Calculated properties

At the CAM-B3LYP level, C<sub>6</sub>FCl<sub>2</sub>N<sub>3</sub>O<sub>6</sub> [#5] (under 1.5 GPa) shows a calculated smallest direct gap of 6.671 eV.
Measurements on CdO (Fm-3m) find a volume of 12.94 Å³/atom (diffraction). At the optPBE-vdW level, B1 CdO shows a volume of 14 Å³ per atom.
At the TASK level, Hf<sub>2</sub>Sn<sub>3</sub>S<sub>4</sub>Se<sub>6</sub> [#156] ((0001) in-plane biaxial strain of +0.75%) shows a mean electron mass of 0.59 electron masses.
According to HSE06, Al<sub>2</sub>Co<sub>5</sub>Ni [#139] (using the Fe<sub>2</sub>Co<sub>5</sub>Ni cell parameters) has a net moment of 1.1 μB per atom.
According to vdW-DF3-opt2, Cu<sub>2</sub>Te [#14] has a volume of 18 Å³ per atom.
At the PET-OMAD-S (machine-learned potential) level, Ag<sub>2</sub>ZnGeSe<sub>3</sub>Te [#38] shows a volume of 26 Å³ per atom.
At the WC level, In<sub>2</sub>Al<sub>5</sub>P<sub>6</sub>As [#160] (remark: doubtful: it includes the strain energy of another functional's geometry) shows an energy of formation of -0.4 eV per atom.
Measurements on unstrained MnN (theta-MnN, tetragonally distorted NaCl type, I4/mmm) find an ordered moment of 3.3 μB (for Mn, 300 K, neutron powder diffraction). At the PBEsol level, MnN [#139] (under biaxial strain of +2% in the (100) plane, other dimensions fixed) shows a density of states within about 0.4 eV of the Fermi level of 0.486 states/eV per atom, a largest spin moment on one atom of 2.907 μB, an energy relative to the unstrained cell of 11.03 meV/atom and a mean in-plane stress, positive in tension of 10.15 GPa.
According to MS1, Hf<sub>2</sub>VS<sub>4</sub>Te<sub>2</sub> [#8] (remark: doubtful: it includes the strain energy of another functional's geometry) has an energy of formation of -1.1 eV per atom.
At the PET-OMat-S (machine-learned potential) level, LaMn<sub>2</sub>In<sub>2</sub>B [#123] shows an energy of formation of -0.2 eV per atom.
At the HSE12 level, SrPb<sub>3</sub>Ti<sub>4</sub>O<sub>12</sub> [#38] shows a calculated smallest direct gap of 3.451 eV.
At the HISS level, ScRhGe [#189] shows a volume of 16 Å³ per atom.
Experiment gives Sr3SiO (Pnma) a band gap of 0.84 eV (powder, diffuse reflectance). At the HSE06 level, cubic antiperovskite Sr3SiO [Pm-3m] shows a calculated smallest direct gap of 0.310 eV.
At the HSEsol level, CsRb2AsO4 [I-42m] shows a calculated smallest direct gap of 5.033 eV.
According to r2SCAN, Zr<sub>5</sub>Cu<sub>3</sub> [#123] ((001) in-plane biaxial strain of +1%) has a lattice constant a of 3.242 Å, a lattice constant c of 14.41 Å, a density of 7.091 g/cm³, a mean distance to the nearest neighbour of 2.847 Å, a shortest distance from Zr to its first shell of neighbours of 2.820 Å and a longest distance from Zr to its first shell of neighbours of 3.426 Å.
According to r2SCAN, rhombohedral Bi (-1.5% strain applied along the [11-20] axis) has a mean transverse strain of 0.628 %.